compound; space group; case; observed; method; result
Zr2Sn3Se10; C2/m, No. 12; +1.6% strain applied along the [010] axis; -; r2SCAN+D3(BJ); "maximum first-shell Zr–neighbour separation r_max 2.767 angstrom; strain averaged over the two transverse directions -0.413 %"
SbAs3S4Te2; Cm, No. 8; with the lattice vectors of SbGa3S4Te2; -; HSE06 hybrid DFT; theoretical electronic band gap 1.04 eV
half-Heusler UPtSn; -; -; -; DFT-LDA; bulk modulus B 136 GPa
orthorhombic molybdenum hemicarbide; -; +0.5% (100) biaxial strain; unstrained Mo2C (Pbcn): band gap = 0 eV (a metal, no gap); HSE06 hybrid DFT; theoretical electronic band gap 0.00 eV